crystal  space group  case  experiment  functional  remark  result
germanium disulfide (GeS₂)  P4₂/nmc, #137  Ru atom occupying a Ge lattice site, 1 in 8  undoped GeS2 (amorphous): optical gap 3.07 eV  HSE06+D3(BJ)  -  calculated widest band gap in the vicinity of the Fermi level 0.802 eV; calculated HOMO-LUMO gap 0.802 eV; total spin magnetic moment of the cell 2 Bohr magnetons; maximum local spin moment 1.039 Bohr magnetons
Rb₂TeN₂  C2/c, #15  Si atom occupying a N lattice site, 1 in 12  -  SOGGA  -  calculated widest band gap in the vicinity of the Fermi level 0.668 eV; calculated HOMO-LUMO gap 0.345 eV
ZrCaGeO₅  P1̄, #2  -  -  HSE  -  calculated widest band gap in the vicinity of the Fermi level 5.675 eV; calculated HOMO-LUMO gap 5.675 eV
LiNbO3-type lithium tantalate  -  Rh atom occupying a Ta lattice site, 1 in 8  undoped LiTaO3 (R3c): band gap 4.7 eV  revTPSS  -  calculated widest band gap in the vicinity of the Fermi level 1.545 eV; calculated HOMO-LUMO gap 0.000 eV
orthorhombic copper germanate  -  S atom occupying an O lattice site (3-fold site), 1 in 18  undoped CuGeO3 (orthorhombic chain germanate, Pmma): band gap 3.5 eV (optical absorption)  r2SCAN+rVV10  not the ground state  calculated widest band gap in the vicinity of the Fermi level 0.638 eV; calculated HOMO-LUMO gap 0.638 eV
CaN₆  Fddd, #70  Se atom occupying a N lattice site (2-fold site), 1 in 36  -  evGW0@r2SCAN  -  calculated widest band gap in the vicinity of the Fermi level 3.365 eV; calculated HOMO-LUMO gap 3.365 eV
CuCrO2  Cmcm  -  CuCrO2 (R-3m): band gap 3.2 eV, ordered moment 2.8 μB (for Cr, give or take 0.2, the largest moment of an elliptical helix, at 5 K, by neutron diffraction, on a single crystal)  DD-RSH-CAM  -  calculated widest band gap in the vicinity of the Fermi level 3.928 eV; calculated HOMO-LUMO gap 3.928 eV; maximum local spin moment 2.644 Bohr magnetons
Ag₂NaPS₄  I4̄2m, #121  As atom occupying a P lattice site, 1 in 4  -  HSE  -  calculated widest band gap in the vicinity of the Fermi level 2.418 eV; calculated HOMO-LUMO gap 2.418 eV
AcZn2PN4  I-42m  As substituting for N, 1 in 16  -  HSE  -  calculated widest band gap in the vicinity of the Fermi level 2.570 eV; calculated HOMO-LUMO gap 2.570 eV
thallium metaphosphate (TlPO₃)  P2₁/c, #14  -  -  RS-DDH+SOC  -  calculated widest band gap in the vicinity of the Fermi level 6.109 eV; calculated HOMO-LUMO gap 6.109 eV
AcSrO₂I  I4mm, #107  Br atom occupying an I lattice site, 1 in 5  -  HSE  -  calculated widest band gap in the vicinity of the Fermi level 4.244 eV; calculated HOMO-LUMO gap 4.244 eV
MgTa2N4  Cmcm  neutral Ta vacancy, 42-atom cell  -  HSE  -  calculated widest band gap in the vicinity of the Fermi level 0.390 eV; calculated HOMO-LUMO gap 0.000 eV; maximum local spin moment 1.370 Bohr magnetons
PtAgRbF₆  P312, #149  O atom occupying a F lattice site, 16.7% O  -  DD-r2SCANH  doubtful  calculated widest band gap in the vicinity of the Fermi level 5.578 eV
Zn₃Mg₂SSe₄  R3m, #160  neutral S vacancy, 40-atom cell  -  DD-r2SCANH  -  calculated widest band gap in the vicinity of the Fermi level 2.861 eV; calculated HOMO-LUMO gap 2.861 eV
Sn₃GeS₂Se₆  P3m1, #156  neutral Se vacancy (site 6 of 6), 36-atom cell  -  B3LYP  -  calculated widest band gap in the vicinity of the Fermi level 1.526 eV; calculated HOMO-LUMO gap 1.526 eV
Ba6Ni5O15  R32  -  -  HSE  -  calculated widest band gap in the vicinity of the Fermi level 2.418 eV; calculated HOMO-LUMO gap 2.418 eV; maximum local spin moment 1.700 Bohr magnetons